Calculated properties

According to r2SCAN, GdFeO3-type SrRuO3 has a maximum local moment m_max of 1.02 μB, a magnetization of 0.00 T and an energy advantage of parallel spin alignment over the best alternative arrangement of -22 meV per magnetic atom. In the lab, it shows an ordered moment of 1.4 μB (for Ru, neutron powder diffraction) and a saturation magnetisation of 0.25 T (orthorhombic, 0 K).
According to r2SCAN+U, Ni10Co5O16 (No. 166) has a maximum local moment m_max of 2.57 μB and an energy advantage of parallel spin alignment over the best alternative arrangement of -88 meV per magnetic atom.
According to r2SCAN, Pt15MoS16 (No. 82) has a maximum local moment m_max of 2.31 μB, a magnetization of 0.00 T and an energy advantage of parallel spin alignment over the best alternative arrangement of -6 meV per magnetic atom.
According to r2SCANh, Y17Fe6SbO36 (No. 1) (remark: the magnetic order is undecided) has a maximum local moment m_max of 3.72 μB, a magnetization of 0.44 T and an energy advantage of parallel spin alignment over the best alternative arrangement of 1 meV per magnetic atom.
At the r2SCAN level, NaAcMnWO6 (No. 7) shows a maximum local moment m_max of 4.08 μB, a magnetization of 0.00 T and an energy advantage of parallel spin alignment over the best alternative arrangement of -21 meV per magnetic atom.
At the r2SCAN level, Lu6Zr21C26 (No. 166) shows a maximum local moment m_max of 0.02 μB, a magnetization of 0.01 T and a modulus of the electron spin polarization P(EF) of 19 %.
According to r2SCAN, Li3Fe13Co32Sn14P2 (No. 115) has a maximum local moment m_max of 3.14 μB, a magnetization of 1.09 T, a modulus of the electron spin polarization P(EF) of 97 % and an energy advantage of parallel spin alignment over the best alternative arrangement of 32 meV per magnetic atom.
According to r2SCAN, Ti6Mo2N9 (No. 44) (remark: the magnetic order is undecided) has a maximum local moment m_max of 0.18 μB, a magnetization of 0.00 T, a modulus of the electron spin polarization P(EF) of 0.00 % and an energy advantage of parallel spin alignment over the best alternative arrangement of -0.6 meV per magnetic atom.
At the r2SCANh level, Mg11PdW12O48 (No. 3) (remark: the magnetic order is undecided) shows a maximum local moment m_max of 1.32 μB and a magnetization of 0.03 T.
According to r2SCAN, ScCo4Si2 (No. 136) has a maximum local moment m_max of 1.52 μB, a magnetization of 0.74 T, a modulus of the electron spin polarization P(EF) of 28 % and an energy advantage of parallel spin alignment over the best alternative arrangement of 5 meV per magnetic atom.
According to r2SCAN, Mn8AlSi7N16 (I-4) has a maximum local moment m_max of 3.71 μB, a magnetization of 0.01 T, a modulus of the electron spin polarization P(EF) of 7 % and an energy advantage of parallel spin alignment over the best alternative arrangement of -322 meV per magnetic atom.
At the r2SCAN level, CaMoO3 (No. 62) shows a maximum local moment m_max of 0.86 μB, a magnetization of 0.00 T, a modulus of the electron spin polarization P(EF) of 0.00 % and an energy advantage of parallel spin alignment over the best alternative arrangement of -90 meV per magnetic atom.
At the r2SCAN level, FeGaB (No. 51) shows a maximum local moment m_max of 1.71 μB, a magnetization of 0.00 T, a modulus of the electron spin polarization P(EF) of 0.00 % and an energy advantage of parallel spin alignment over the best alternative arrangement of -17 meV per magnetic atom.
According to r2SCAN+U, Ba6Cm2Mo3O18 (P-1) (remark: the magnetic order is undecided) has a maximum local moment m_max of 6.22 μB, a magnetization of 0.36 T and an energy advantage of parallel spin alignment over the best alternative arrangement of 0.0 meV per magnetic atom.
At the r2SCAN+U level, Zr10IrVO24 (No. 1) shows a maximum local moment m_max of 0.86 μB, a magnetization of 0.00 T and an energy advantage of parallel spin alignment over the best alternative arrangement of -5 meV per magnetic atom.
According to r2SCAN+U, double perovskite NiMnIn2O6 has a maximum local moment m_max of 2.74 μB, a magnetization of 0.56 T and an energy advantage of parallel spin alignment over the best alternative arrangement of 9 meV per magnetic atom. In experiments on NiMnIn2O6 (P21/c), the ordered moment is 3 μB (for Mn, 1.5 K, neutron powder diffraction).
According to r2SCAN+U, MnAs4O7 (No. 1) has a maximum local moment m_max of 4.07 μB, a magnetization of 0.00 T and an energy advantage of parallel spin alignment over the best alternative arrangement of -50 meV per magnetic atom.
According to r2SCAN, Mn3SnBi (No. 166) has a maximum local moment m_max of 3.84 μB, a magnetization of 0.00 T, a modulus of the electron spin polarization P(EF) of 0.00 % and an energy advantage of parallel spin alignment over the best alternative arrangement of -5 meV per magnetic atom.
According to PBEsol, Ca3GaO (Pm-3m) (remark: the magnetic order is undecided) has a maximum local moment m_max of 0.12 μB, a magnetization of 0.04 T, a modulus of the electron spin polarization P(EF) of 0.00 % and an energy advantage of parallel spin alignment over the best alternative arrangement of 2 meV per magnetic atom.
At the r2SCAN+rVV10 level, β-MnSe shows a maximum local moment m_max of 4.23 μB, a magnetization of 0.00 T and an energy advantage of parallel spin alignment over the best alternative arrangement of -149 meV per magnetic atom.
According to HSE06, LuUO4 (No. 141) has a maximum local moment m_max of 0.90 μB, a magnetization of 0.16 T and an energy advantage of parallel spin alignment over the best alternative arrangement of 1 meV per magnetic atom.
According to r2SCAN+U+rVV10, Cu3O2(O2) (No. 2) has a maximum local moment m_max of 0.64 μB, a magnetization of 0.00 T and an energy advantage of parallel spin alignment over the best alternative arrangement of -49.4 meV per magnetic atom.
According to r2SCAN, ScHfFe4 (No. 186) has a maximum local moment m_max of 2.54 μB, a magnetization of 0.95 T, a modulus of the electron spin polarization P(EF) of 28 % and an energy advantage of parallel spin alignment over the best alternative arrangement of 142 meV per magnetic atom.
At the r2SCAN level, CoHf29N40 (No. 12) shows a maximum local moment m_max of 2.12 μB, a magnetization of 0.00 T and an energy advantage of parallel spin alignment over the best alternative arrangement of -10 meV per magnetic atom.